Li2O (No. 62) / r2SCAN meta-GGA (remark: without LO-TO splitting) / highest Γ-point phonon frequency 687 cm-1; vs experimental value: Li2O (antifluorite, Fm-3m): highest zone-centre phonon 520 cm⁻¹ (powder, Raman spectroscopy)
CuBaSbSe3 (No. 11) / DFT (PBEsol) (remark: without LO-TO splitting) / highest Γ-point phonon frequency 186 cm-1
Zr2Hf (No. 191) / DFT-LDA (remark: without LO-TO splitting) / highest Γ-point phonon frequency 168 cm-1
SnGeSiO6 (P312) / r2SCAN+D3(BJ)-ATM (remark: without LO-TO splitting) / highest Γ-point phonon frequency 791 cm-1
LiCsSe (No. 129) / DFT (PBEsol) (remark: without LO-TO splitting) / highest Γ-point phonon frequency 347 cm-1
ordered Cd0.5Hg0.5S (No. 115), at 8 GPa / PET-OMAD-S (machine-learned potential) (remark: without LO-TO splitting) / highest Γ-point phonon frequency 324 cm-1
half-Heusler IrNbGe (No. 216) / PBE0+SOC (remark: without LO-TO splitting) / highest Γ-point phonon frequency 226 cm-1
InAgTe2 (No. 122) / PET-OMAD-S (machine-learned potential) (remark: without LO-TO splitting) / highest Γ-point phonon frequency 166 cm-1; vs experimental value: highest zone-centre phonon 168 cm⁻¹ (far-infrared reflectivity)
W2Pb3N6 (No. 139), on the lattice of Ca3W2N6 / r2SCAN meta-GGA (remark: without LO-TO splitting) / highest Γ-point phonon frequency 904 cm-1
CuW2Ta2 (No. 139) / DFT (PBEsol) (remark: without LO-TO splitting) / highest Γ-point phonon frequency 204 cm-1
SrCa2Zn (P4/mmm) / DFT-LDA (remark: without LO-TO splitting) / highest Γ-point phonon frequency 182 cm-1
LiRh2Zr (No. 123), +1.2% shear strain between [110] and [001] / r2SCAN meta-GGA (remark: without LO-TO splitting) / highest Γ-point phonon frequency 446 cm-1
Ag5H4F (No. 166) / DFT (PBEsol) (remark: without LO-TO splitting) / highest Γ-point phonon frequency 687 cm-1
Mo3S2Te4 (No. 156) / r2SCAN+rVV10 (remark: without LO-TO splitting) / highest Γ-point phonon frequency 349 cm-1
BaTaBiO6 (P312) / PET-MAD-S 1.6+D3(BJ) (machine-learned potential) (remark: without LO-TO splitting) / highest Γ-point phonon frequency 715 cm-1
ZrSnO4 (I41md) / MACE-MPA-0 (machine-learned potential) (remark: without LO-TO splitting) / highest Γ-point phonon frequency 729 cm-1
Hf2CdC (R-3m) / r2SCAN meta-GGA (remark: without LO-TO splitting) / highest Γ-point phonon frequency 593 cm-1
MgVPO2F8 (Cm) / HSE06+D3(BJ) (remark: without LO-TO splitting) / highest Γ-point phonon frequency 1382 cm-1
TlLiNa2I4 (No. 65), -1% biaxial strain in the (010) plane / DFT-LDA (remark: without LO-TO splitting) / highest Γ-point phonon frequency 223 cm-1
SnCdPb2Te4 (No. 99) / r2SCAN meta-GGA (remark: without LO-TO splitting) / highest Γ-point phonon frequency 121 cm-1
Na3La3S3Te2Se (Cm) / r2SCAN meta-GGA (remark: without LO-TO splitting) / highest Γ-point phonon frequency 220 cm-1
cristobalite-type AlPO4 (No. 82), +2.25% uniaxial strain along [100] / r2SCAN meta-GGA (remark: without LO-TO splitting) / highest Γ-point phonon frequency 1134 cm-1
TaRbF3 (No. 221) / DFT-LDA (remark: without LO-TO splitting) / highest Γ-point phonon frequency 481 cm-1
NiLaCa2Sr (No. 123) / HSE06 hybrid DFT (remark: without LO-TO splitting) / highest Γ-point phonon frequency 181 cm-1
Co7Mn (No. 225) / HSE03 (remark: without LO-TO splitting) / highest Γ-point phonon frequency 300 cm-1
ZnAgSO4F (No. 15), on the lattice of NaZnSO4F / HSE06 hybrid DFT (remark: without LO-TO splitting) / highest Γ-point phonon frequency 1159 cm-1
Ti3TaC2N2 (No. 139) / GFN1-xTB (tight binding) (remark: without LO-TO splitting) / highest Γ-point phonon frequency 785 cm-1
HfZrCo2Zn (Imm2), +0.75% uniaxial strain along [010] / r2SCAN meta-GGA (remark: without LO-TO splitting) / highest Γ-point phonon frequency 253 cm-1
anti-rutile Ti2N, -3% biaxial strain in the (110) plane, other dimensions held / HSE06 hybrid DFT (remark: without LO-TO splitting) / highest Γ-point phonon frequency 748 cm-1
NiMn2Cr (No. 225), +2.4% biaxial strain in the (001) plane / r2SCAN meta-GGA (remark: without LO-TO splitting) / highest Γ-point phonon frequency 274 cm-1
MgRuPdIn (F-43m), -2.4% biaxial strain in the (111) plane, other dimensions held / PET-OMAD-S (machine-learned potential) (remark: without LO-TO splitting) / highest Γ-point phonon frequency 309 cm-1
KTlI2 (R3m), +1.5% uniaxial strain along [11-20] / PET-OMat-S (machine-learned potential) (remark: without LO-TO splitting) / highest Γ-point phonon frequency 99 cm-1